## iseite (Mn2Mo3O8)
AM05 results
V/N: 11.2 A^3/atom
lab value: volume = 11.50 Å³/atom (diffraction)

## tetragonal perovskite barium titanate
rev-vdW-DF2 results
V/N: 12.9 A^3/atom
lab value: volume = 12.86 Å³/atom (diffraction)

## Mg2Si (Fm-3m)
r2SCANh results
V/N: 21.1 A^3/atom
lab value: volume = 21.22 Å³/atom (diffraction)

## sulvanite Cu3VS4
DFT (PBEsol) results
V/N: 18.8 A^3/atom
lab value: volume = 19.59 Å³/atom (diffraction)

## alpha-boron suboxide
rVV10 results
V/N: 7.4 A^3/atom
lab value: volume = 7.37 Å³/atom (diffraction)

## TiAu2 (I4/mmm)
PET-OMat (a learned potential that was trained on PBE), at its own relaxed structure and not DFT's results
V/N: 17.1 A^3/atom
lab value: volume = 16.74 Å³/atom (diffraction)

## fcc iridium
r2SCANh results
V/N: 14.1 A^3/atom
lab value: volume = 14.15 Å³/atom (diffraction)

## tetragonal lanthanum oxychloride (P4/nmm)
vdW-DF2 results
V/N: 21.0 A^3/atom
lab value: volume = 19.47 Å³/atom (293 K, diffraction)

## YbP (Fm-3m)
DFT (r2SCAN) results
V/N: 22.0 A^3/atom
lab value: volume = 21.39 Å³/atom (diffraction)

## CsBiGeS4 (P21/c)
hybrid DFT (HSE06) results
V/N: 30.6 A^3/atom
lab value: volume = 28.72 Å³/atom (153 K, diffraction)

## YbAgGe (P-62m)
DFT (PBE) results
V/N: 21.1 A^3/atom
lab value: volume = 19.81 Å³/atom (diffraction)

## LuNiC2 (Amm2)
vdW-DF-cx results
V/N: 11.3 A^3/atom

## CaMgSi (Pnma)
revPBE+D3 results
V/N: 21.6 A^3/atom
lab value: volume = 22.93 Å³/atom (296 K, diffraction)

## Bi7O5F11 (C2)
rev-vdW-DF2 results
V/N: 15.1 A^3/atom
lab value: volume = 14.85 Å³/atom (293 K, diffraction)

## rutile tin dioxide
vdW-DF3-opt2 results
V/N: 12.3 A^3/atom
lab value: volume = 11.92 Å³/atom (diffraction)

## monazite-type strontium selenate
DFT (PBEsol) results
V/N: 14.5 A^3/atom
lab value: volume = 14.52 Å³/atom (diffraction)

## Cs2ZnGe3S8 (P21/c)
BEEF-vdW results
remark: it relaxed far from the starting structure
V/N: 30.5 A^3/atom
lab value: volume = 27.55 Å³/atom (293 K, diffraction)

## ScPd (Pm-3m)
PET-OMat (a learned potential that was trained on PBE), at its own relaxed structure and not DFT's results
V/N: 18.2 A^3/atom
lab value: volume = 17.69 Å³/atom (diffraction)

## UAs2 (uranium diarsenide) (P4/nmm)
LAK results
V/N: 23.3 A^3/atom
lab value: volume = 21.15 Å³/atom (diffraction)

## LaOBr (P4/nmm)
r2SCAN+D4 results
V/N: 21.4 A^3/atom
lab value: volume = 21.31 Å³/atom (diffraction)

## defect chalcopyrite cadmium indium telluride
optB88-vdW results
V/N: 36.2 A^3/atom
lab value: volume = 34.10 Å³/atom (diffraction)

## LuCo3 (R-3m)
MACE-MPA-0 (a learned potential that was trained on PBE), at its own relaxed structure and not DFT's results
V/N: 14.2 A^3/atom

## GdPt2 (Fd-3m)
vdW-DF-cx results
V/N: 18.5 A^3/atom
lab value: volume = 18.54 Å³/atom (diffraction)

## Th3P4-type zirconium(IV) nitride
OFR2 results
V/N: 10.9 A^3/atom
lab value: volume = 10.94 Å³/atom (diffraction)